Simulation summary

formula  symmetry  system  method  remark  result  measured
Sn2GeSiO8  Pmmm  (100) in-plane biaxial strain of -1%  MACE-MPA-0 (machine-learned potential)  -  mean atomic volume 10.7 A^3/atom  -
Lu2HfSiO7  Cm  -  GGA-PBE  -  electron effective mass 0.45 m₀  -
HfO2  P42/nmc  -  SevenNet-0 (machine-learned potential)  -  ΔEf -3.53 eV/atom  HfO2 (phase not stated): formation enthalpy = -1114 kJ/mol (298 K)
RuCo2  Fm-3m  -  GGA-PBE  doubtful  average vF 1.853 10⁵ m/s  -
MgGa2GeN4  Pmm2  -  GGA-PBEsol  -  polycrystalline shear modulus in the Voigt-Reuss-Hill approximation 89.35 GPa; Hill Young's modulus EH 227.0 GPa  -
zinc-blende SiC  -  (001) in-plane biaxial strain of -1%  GGA-PBE  -  ε(0) 10.3  unstrained SiC (3C, F-43m): static permittivity = 10
MoNb2N3  C2/m  -  GGA-PBEsol  -  near-Fermi-level density of states (DOS, window half-width ≈ 0.4 eV) 0.448 states/eV per atom  -
CdCuF3  P2/m  -  PET-MAD-S 1.6 (machine-learned potential)  -  lowest ω_opt(Γ) (< 0 if imaginary) 40.31 1/cm  -
ordered Mg0.4Zn0.6O  R3m  P = 8 GPa  GGA-PBE  -  mean atomic volume 11.6 A^3/atom  -
LiHS  Pmc21  -  HSE06@PBE  -  calculated bandgap energy 4.55 eV  -
SnGeSb2Se5  R3m  -  DFT-LDA  doubtful  near-Fermi-level density of states (DOS, window half-width ≈ 0.2 eV) 0.112 states/eV per atom  -
Mn6ZnGeC2  P4/mmm  -  DFT-LDA  -  magnetic moment per atom 0.72 μ_B/atom  -
Li2NbBiO6  R3  -  DFT-LDA  -  compression modulus 79 GPa  -
rhombohedral BaTiO3  R3m  +1.6% biaxial strain in the (10-10) plane  CHGNet 0.3.0+D3(BJ) (machine-learned potential)  without LO-TO splitting  highest optical phonon frequency at Γ 546 1/cm  unstrained BaTiO3 (R3m): highest zone-centre phonon = 522 cm⁻¹ (single crystal, Raman scattering)
Na3Fe3TiO8  P2/m  -  PBE+U  -  lattice parameter a 5.240 Å; b-axis length 6.049 Å; unit-cell parameter c 5.801 Å; cell angle beta (conventional cell) 108.0 °  -
PtP2  Pa-3  lattice fixed to that of PtAs2  HSE  -  calculated Eg^dir 1.583 eV  -
calcite-type InBO3  R-3c  -1.5% biaxial strain in the (0001) plane  GGA-PBE  -  calculated Eg^dir 2.965 eV  -
In2NAs  R3m  (11-20) in-plane biaxial strain of -0.5%  SevenNet-l3i5 (machine-learned potential)  -  total energy per atom referenced to zero strain 0.360 meV/atom; avg. in-plane stress (+ = tension) -0.524 GPa  -
WTe2  -  sheet, uniaxially strained in-plane by +1%, normal to a shortest lattice vector  GGA-PBEsol  -  near-Fermi-level density of states (DOS, window half-width ≈ 0.2 eV) 0.185 states/eV per atom; total energy per atom referenced to zero strain 1.285 meV/atom; σ2D (uniaxial, tensile positive) 1.112 N/m  -
CdNi3O4  Pm-3m  +1% uniaxial strain along [111]  DFT-LDA  -  near-Fermi-level density of states (DOS, window half-width ≈ 0.2 eV) 0.836 states/eV per atom  -
ordered InSe0.875S0.125  Cm  -  MACE-MPA-0+D3(BJ) (machine-learned potential)  -  lowest ω_opt(Γ) (< 0 if imaginary) 17.37 1/cm  -
MoRuN2  P3m1  P = 15 GPa  r²SCAN  -  near-Fermi-level density of states (DOS, window half-width ≈ 0.2 eV) 0.627 states/eV per atom  -
PbZnSeTe  P3m1  -  GW (G0W0 from PBE)  -  calculated bandgap energy 1.02 eV  -
Ge2BiSb3S8  Cm  -  rev-vdW-DF2  -  crystallographic density Dx 4.976 g cm⁻³; average nearest-neighbor distance ⟨dNN⟩ 2.510 Å; lattice parameter a 30.24 Å; b-axis length 3.512 Å; unit-cell parameter c 6.133 Å; cell angle beta (conventional cell) 90.11 °  -